First-principles data

tetragonal Ho2TlGe2 (space group P4/mbm, #127) by a learned potential, at 300 K with vibrations, on a structure that the potential relaxed and DFT didn't -> volume at 300 K with vibrations by a learned potential 22.87 Å³ per atom
monoclinic Cu3Si5P8 (space group C2, #5) by a learned potential, at 300 K with vibrations, on a structure that the potential relaxed and DFT didn't -> volume at 300 K with vibrations by a learned potential 17.80 Å³ per atom
LuMnC2 (space group Pnma) by a learned potential, at 300 K with vibrations, on a structure that the potential relaxed and DFT didn't -> volume at 300 K with vibrations by a learned potential 11.19 Å³ per atom
hexagonal Hf2Zr3Rh3N (space group P6_3/mcm, #193) by a learned potential, at 300 K with vibrations, on a structure that the potential relaxed and DFT didn't -> volume at 300 K with vibrations by a learned potential 16.90 Å³ per atom
Ir4Zn3Ge (space group Im-3m) by a learned potential, at 300 K with vibrations, on a structure that the potential relaxed and DFT didn't -> volume at 300 K with vibrations by a learned potential 13.64 Å³ per atom
Zn17V6O32 (space group P-1) by a learned potential, at 300 K with vibrations, on a structure that the potential relaxed and DFT didn't -> volume at 300 K with vibrations by a learned potential 10.94 Å³ per atom
TaN (space group P-62m) by a learned potential, at 300 K with vibrations, on a structure that the potential relaxed and DFT didn't -> volume at 300 K with vibrations by a learned potential 11.36 Å³ per atom [measured: volume = 11.34 Å³/atom (diffraction)]
cubic LaPd4Ge12 (space group Im-3, #204) by a learned potential, at 300 K with vibrations, on a structure that the potential relaxed and DFT didn't -> volume at 300 K with vibrations by a learned potential 18.85 Å³ per atom